Computed values

Cs (Fm3̄m, no. 225) by vdW-DF2 → unit-cell edge length a 7.570 angstrom
NaCl-type SnTe by r²SCAN0 → formation energy -0.23 eV per atom; vs experiment: formation enthalpy = -61.2 kJ/mol (NaCl structure (B1), 298 K)
RbSn₂Br₅ (I4/mcm, no. 140), geometry from r2SCAN plus rVV10 nonlocal correlation by evGW0 → calculated smallest direct band-gap energy E_g,dir 4.35 eV; vs experiment: optical gap = 3.2 eV (powder, optical spectroscopy)
defect chalcopyrite ZnIn₂Te₄, geometry from r2SCAN plus rVV10 nonlocal correlation by CAM-B3LYP → calculated smallest direct band-gap energy E_g,dir 4.03 eV; vs experiment: smallest direct gap = 1.87 eV (reflectivity)
rhodochrosite (MnCO3) (R-3c) by DFT-LDA → incompressibility 119 GPa; vs experiment: bulk modulus = 107 GPa (calcite structure, powder, 300 K, high-pressure energy-dispersive XRD)
ZrIr (Pm3̄m, no. 221) by r²SCAN → volume per atom 17.9 Å³ per atom; vs experiment: volume = 18.26 Å³/atom (diffraction)
pyrochlore Nd₂Zr₂O₇ by DFT-LDA (remark: without LO-TO splitting) → top zone-centre optical mode 758 1/cm
Hf₂SnC MAX phase by vdW-DF2 → formation energy -0.55 eV per atom
tetragonal Mo₂N by AM05 → Mo spin moment 0.00 μ_B
hcp Sc (P63/mmc) by GGA-PBE → volume per atom 24.6 Å³ per atom; vs experiment: volume = 24.97 Å³/atom (diffraction)
CoS2 (Pa-3) by r²SCAN+D4 → net spin moment 0.33 μ_B/atom; vs experiment: saturation moment per atom = 0.27 μB (pyrite, given as unpaired electrons per Co, saturation magnetization)
monoclinic Ga₂O₃ by r²SCANh → polycrystalline shear modulus G 82.5 GPa, E_iso 216 GPa, Poisson's ratio of a randomly oriented polycrystal 0.309, single-crystal elastic constant C11 254 GPa, single-crystal elastic constant C12 130 GPa, single-crystal elastic constant C13 143 GPa; vs experiment: shear modulus = 88 GPa (β, single crystal), Young's modulus = 228 GPa (β, 298 K, Voigt average of measured single-crystal stiffnesses), Poisson's ratio = 0.295 (β, single crystal)
sphalerite (ZnS) by r²SCAN+D4 → polycrystalline shear modulus G 35.8 GPa, E_iso 93.6 GPa, Poisson's ratio of a randomly oriented polycrystal 0.307, single-crystal elastic constant C11 109 GPa, single-crystal elastic constant C12 66.5 GPa, single-crystal elastic constant C13 66.5 GPa; vs experiment: shear modulus = 32.3 GPa (sphalerite, isotropic polycrystal average), Young's modulus = 74.5 GPa (Cleartran grade), Poisson's ratio = 0.29 (sphalerite, CVD material), C11 = 104.6 GPa (zincblende, 300 K), C12 = 65 GPa (cubic, single crystal)
alpha-CaF₂ by revTPSS → calculated bandgap energy 7.53 eV; vs experiment: band gap = 12.5 eV
γ-TiAl by vdW-DF2 → net spin moment 0.00 μ_B/atom
tetragonal LaOCl (P4/nmm) by r²SCAN+rVV10 → volume per atom 19.3 Å³ per atom; vs experiment: volume = 19.47 Å³/atom (293 K, diffraction)
huebnerite MnWO₄ by BLYP → volume per atom 12.0 Å³ per atom; vs experiment: volume = 11.50 Å³/atom (diffraction)
Al₂W₃O₁₂ (Pbcn, no. 60) by PET-OMat, Reuss's bound at 300 K, on a structure that the potential relaxed and DFT didn't → incompressibility 66 GPa
chiolite Na₅Al₃F₁₄ by r²SCAN → calculated smallest direct band-gap energy E_g,dir 7.78 eV
Ni3S2 (R32) by vdW-DF-cx → net spin moment 0.00 μ_B/atom
anatase TiO2 (I41/amd) by r²SCANh → highest vibrational frequency at Γ including longitudinal-transverse optical splitting 885 1/cm
monoclinic WO3 (P21/c) by r²SCAN+D4 → unit-cell edge length a 7.306 angstrom, unit cell dimension b 7.483 angstrom, c lattice constant 10.490 angstrom, unit-cell angle β 133.03 °; vs experiment: a = 7.297, b = 7.528, c = 7.68 Å (monoclinic, powder, P21/n setting, XRD Rietveld refinement, on the paper's own axes)
diaspore (AlO(OH)) (Pnma) by r²SCAN+D4 → polycrystalline shear modulus G 125 GPa, E_iso 297 GPa, Poisson's ratio of a randomly oriented polycrystal 0.191, single-crystal elastic constant C11 355 GPa, single-crystal elastic constant C12 95.8 GPa, single-crystal elastic constant C13 75.6 GPa; vs experiment: shear modulus = 117.2 GPa (by Brillouin spectroscopy, on a single crystal)
alpha-Ta₅Si₃ by r²SCAN+D3 → unit-cell edge length a 6.501 angstrom, c lattice constant 11.801 angstrom; vs experiment: a = 6.516, c = 11.873 Å (α, Cr5B3 type)